First-principles data

With optB88-vdW+SOC, we obtain for cubic Zn3CoLa (Pm-3m) a net moment of 0.00 μB per atom.
Calculations on AlB2-type MnB2 (P6/mmm) ([1-100], [0001] shear strain component = +3.38%) with OFR2 yield a net moment of 0.00 μB per atom. Measurements on unstrained MnB2 (AlB2 type, P6/mmm) find a saturation moment per atom of 0.0833 μB (bulk magnetic measurements).
With PBEsol+SOC, we obtain for trigonal U2PN2 (P-3m1) a net moment of 0.24 μB per atom.
With DFT-r2SCAN, we obtain for orthorhombic TiUCsTe5 (Pmma) (biaxially strained by +0.8% in the (001) plane) a net moment of 0.26 μB per atom.
Calculations on tetragonal BiGd4SbC4 (P4/mmm) with DFT-HSE06 yield a net moment of 2.80 μB per atom.
With r2SCAN+SOC, we obtain for fcc Fe (-0.5% uniaxial deformation along [110]) a net moment of 2.80 μB per atom. When Fe (fcc, Fm-3m) is measured, the saturation moment per atom is 2.5 μB (film, metastable fcc, epitaxial, high-spin, lattice constant 3.65 A).
With DFT (LDA), we obtain for rhombohedral RhCaF6 (R-3) a net moment of 0.12 μB per atom.
Calculations on tetragonal Fe2CaSrO4 (I4/mmm) with DFT-r2SCAN yield a net moment of 0.91 μB per atom.
Calculations on rhombohedral AlCo4Mn2Ge (R-3m) with DFT-r2SCAN yield a net moment of 1.14 μB per atom.
With DFT-HSE06, we obtain for trigonal RhNiKCl6 (P-31c) a net moment of 0.22 μB per atom.
Calculations on CoNi3 (I4/mmm) with DFT-HSE06 yield a net moment of 1.09 μB per atom. As measured, CoNi3 (alloy, Fm-3m) has a saturation moment per atom of 0.9625 μB (magnetic induction).
With BLYP+U+SOC, we obtain for cubic DyCd3 (Fm-3m) (remark: not the ground state) a net moment of 1.25 μB per atom.
Calculations on Pt3PdCo4 (P4mm) with PBEsol+SOC yield a net moment of 1.05 μB per atom.
Calculations on monoclinic Mn2P2O7 (P21/c) with DFT-r2SCAN yield a net moment of 0.91 μB per atom.
Calculations on tetragonal PbNiFe2 (P4/mmm) with r2SCAN+SOC yield a net moment of 1.45 μB per atom.
Calculations on tetragonal NiCuSr2O3Se (P4/nmm) with vdW-DF-C09 yield a net moment of 0.14 μB per atom.
Calculations on rhombohedral Co8TiY3 (R3m) (at 5 GPa) with DFT-PBEsol yield a net moment of 0.00 μB per atom.
With PBEsol+SOC, we obtain for CoNi2Hg (P4/mmm) a net moment of 0.65 μB per atom.
Calculations on cubic FeScSrBaO6 (F-43m) with WC yield a net moment of 0.30 μB per atom.
Calculations on monoclinic MnAu2F6 (C2/m) with DFT-PBEsol yield a net moment of 0.33 μB per atom.
With DFT-r2SCAN, we obtain for tetragonal Ag3Mn2Hf (P4/mmm) a net moment of 0.00 μB per atom.
With MS-B86bl, we obtain for rhombohedral Ni4B (R-3m) a net moment of 0.19 μB per atom.
With mBEEF, we obtain for PtPdNi3 (Imm2) a net moment of 0.62 μB per atom.
With DFT-r2SCAN, we obtain for ZrMnPt2 (Pmmm) (-1% biaxial strain in the (001) plane) (remark: not the ground state) a net moment of 0.00 μB per atom.
Calculations on monoclinic Ga9Mn3Y (C2/m) with HISS yield a net moment of 0.74 μB per atom.
Calculations on trigonal IrRuMoO6 (P3m1) (-3.6% biaxial strain parallel to (0001), zero out-of-plane strain) with DFT-HSE06 yield a net moment of 0.20 μB per atom.
With DFT-PBEsol, we obtain for cubic PbLi2Dy (Fm-3m) a net moment of 1.14 μB per atom.
Calculations on orthorhombic Al5Mn3 (Cmmm) (+1.5% biaxial strain parallel to (001), zero out-of-plane strain) with DFT-PBEsol yield a net moment of 0.00 μB per atom.
Calculations on orthorhombic RhNi5MnTa (Pmmm) (+1.6% axial strain along [010] at fixed cross-section) with vdW-DF-C09 yield a net moment of 0.53 μB per atom.
With DFT-PBEsol, we obtain for Ti2CrCN2 (Fmm2) (at 12 GPa) a net moment of 0.00 μB per atom.
Calculations on tetragonal AgErTe2 (P-421m) (at 1 GPa) with DFT-PBEsol yield a net moment of 0.69 μB per atom.
With AM05, we obtain for tetragonal Ni4Pt4Mn (I4/mmm) a net moment of 0.72 μB per atom.